DFT results

Task: estimate the hybrid DFT (HSE06) result for NaLa$_2$TlSe$_4$ in P2/m.
Answer: cell volume per atom 30.9 Å³/atom

Q: What does DFT (r2SCAN) give for Zn2GeVAs4 in I-42m (remark: not the ground state)?
A: The cell volume per atom is 22.4 Å³/atom.

Q: What does OFR2 give for MoNi$_5$ in P$\bar{6}$2m (P = 5 GPa)?
A: The average DOS within approximately ±0.2 eV of the Fermi level is 1.125 states/eV per atom.

Q: What does HSE06+D3 give for C$_2$H$_{12}$F$_6$N$_6$Ti in C2/m (biaxial ε$_∥$ = +2.4%, (001) plane)?
A: The computed direct band gap is 4.712 eV, the energy relative to the unstrained structure is 2.008 meV/atom and the average in-plane normal stress (+ tensile, − compressive) is 1.522 GPa.

Q: What does r²SCAN+D3(BJ) give for ZrS$_2$ in P6$_3$mc (biaxial ε$_∥$ = -1%, (0001) plane)?
A: The cell volume per atom is 22.6 Å³/atom.

Q: What does SevenNet-0 (machine-learned potential) give for Ag$_9$Pd in P4/m?
A: The cell volume per atom is 17.8 Å³/atom.

Q: What does hybrid DFT (HSE06) give for CaAg6Sn2 in P4/mmm?
A: The average DOS within approximately ±0.2 eV of the Fermi level is 0.243 states/eV per atom.

Q: What does DFT (PBEsol) give for Ni5Sn in R32 (no spin)?
A: The lattice parameter along the a axis is 4.412 Å, the lattice parameter c is 12.55 Å, the calculated density is 9.703 g/cm³ and the average nearest-neighbor distance ⟨d$_{NN}$⟩ is 2.506 Å.

Task: estimate the DFT (r2SCAN) result for MnNi5Fe2 in I4/mmm (-3% biaxial strain in the (001) plane, other dimensions held).
Answer: average DOS within approximately ±0.2 eV of the Fermi level 0.465 states/eV per atom, electron spin polarization in an energy window around E$_F$ -46.38 % and maximum site-projected spin moment 3.430 Bohr magnetons

Task: estimate the PBEsol+DMFT result for Zr$_2$OsCo in R$\bar{3}$m (biaxial ε$_∥$ = -3%, (110) plane) (remark: not the ground state).
Answer: largest persistent d-electron local moment in the paramagnet 0.627 Bohr magnetons, maximum instantaneous local moment of a d shell 1.521 Bohr magnetons and quasiparticle mass enhancement factor m*/m$_b$ 1.821

Q: What does DFT (PBEsol) give for SrCu$_2$GeS$_4$ in I$\bar{4}$2m?
A: The photon energy at which the absorption coefficient reaches 10 μm⁻¹ is 1.854 eV, the reflectivity at 589 nm is 32.31 %, the RI at 589 nm is 3.412, the imaginary refractive index (589 nm) is 0.835, the RI at 193 nm is 2.288 and the imaginary refractive index (193 nm) is 1.861.

Task: estimate the DFT (PBEsol) result for CrPt$_6$Sb in P4/mmm.
Answer: lattice parameter along the a axis 3.937 Å, lattice parameter c 7.963 Å, calculated density 18.09 g/cm³ and average nearest-neighbor distance ⟨d$_{NN}$⟩ 2.749 Å

Q: What does vdW-DF-C09 give for Hg$_2$Zn$_2$S$_3$Te in Cm?
A: The enthalpy of formation is -0.48 eV/atom.

Task: estimate the DFT (PBEsol) result for MnFeCoNi in Pmmm (at 3 GPa).
Answer: average DOS within approximately ±0.4 eV of the Fermi level 1.335 states/eV per atom and maximum site-projected spin moment 2.249 Bohr magnetons

Q: What does r²SCAN+rVV10 give for SnSiC$_2$ in Pmm2?
A: The calculated density is 4.681 g/cm³, the average nearest-neighbor distance ⟨d$_{NN}$⟩ is 1.840 Å, the lattice parameter along the a axis is 2.616 Å, the unit cell dimension b is 3.090 Å, the lattice parameter c is 7.497 Å and the average distance from the Sn site to its 4 nearest neighbors is 2.482 Å.

Task: estimate the MACE-MPA-0 (machine-learned potential) result for ZnSiBiSb in I212121.
Answer: frequency of the lowest Γ-point optical mode (negative values denote imaginary frequencies) 38.19 1/cm

Task: estimate the mBEEF result for ScVTa$_2$O$_8$ in P2.
Answer: total magnetic moment per atom 0.17 μB/atom

Task: estimate the TM result for Ca2Si3O8 in C2/m.
Answer: electron effective mass 0.48 m_0

Q: What does DFT (PBEsol) give for Tl in Im-3m?
A: The elastic stiffness c44 is 12.99 GPa and the Voigt-Reuss-Hill Poisson ratio ν$_{VRH}$ is 0.404.
Experiment gives it a C44 of 12 GPa (at 523 K, by inelastic neutron scattering). Experiment gives Tl (α-Tl, hcp, P63/mmc) a Poisson's ratio of 0.45.

Q: What does DFT (r2SCAN) give for Ga3AlN2P2 in Pm?
A: The electron effective mass is 0.19 m_0.

Q: What does HLE17 give for YAB (YAl$_3$B$_4$O$_{12}$) (P = 4 GPa) (remark: doubtful)?
A: The electron effective mass is 4.23 m_0.

Task: estimate the DFT (PBEsol) result for ZnCdSe$_4$ in P2$_1$/c (strained +6.75% in shear between [001] and [010]).
Answer: hole effective mass (harmonic mean over directions) 0.360 m_0, energy relative to the unstrained structure 8.815 meV/atom and shear component of the stress tensor 1.891 GPa

Task: estimate the DFT (r2SCAN) result for Sr3WO6 in Fm-3m (at 3 GPa) (remark: doubtful).
Answer: hole effective mass (harmonic mean over directions) 1.733 m_0

Q: What does rMS-RPBEl give for Pt$_3$Ag$_5$ in P4/mmm?
A: The ΔE relative to R$\bar{3}$m is 14.49 meV/atom.

Task: estimate the mBEEF result for Pd$_8$Al in I4/mmm (P = 3 GPa).
Answer: cell volume per atom 14.3 Å³/atom

Task: estimate the DFT (PBEsol) result for Co3Pd2Fe3 in P3m1.
Answer: average DOS within approximately ±0.2 eV of the Fermi level 1.216 states/eV per atom, electron spin polarization in an energy window around E$_F$ -65.70 % and maximum site-projected spin moment 2.643 Bohr magnetons

Task: estimate the hybrid DFT (HSE06) result for K$_3$RhO$_4$ in I4/mmm.
Answer: total magnetic moment per atom 0.25 μB/atom

Q: What does DFT (r2SCAN) give for MnRhNiZn in Pmmm?
A: The cell volume per atom is 12.9 Å³/atom.

Q: What does PBEsol+DMFT give for Tl$_2$LiMnH$_6$ in P$\bar{3}$m1 (P = 2 GPa)?
A: The largest persistent d-electron local moment in the paramagnet is 2.099 Bohr magnetons and the maximum instantaneous local moment of a d shell is 2.490 Bohr magnetons.

Task: estimate the hybrid DFT (HSE06) result for TeO3 in R-3c (+4.5% shear strain between [1-100] and [11-20]).
Answer: computed direct band gap 2.973 eV, energy relative to the unstrained structure 9.623 meV/atom and shear component of the stress tensor 5.934 GPa

Q: What does hybrid DFT (HSE06) give for Cu2MoSe4 in I-42m (+3.6% shear strain between [100] and [001])?
A: The computed bandgap energy is 1.54 eV.

Task: estimate the DFT (PBEsol) result for Cs$_2$NaLi$_2$Br$_5$ in P$\bar{1}$.
Answer: electron effective mass 0.38 m_0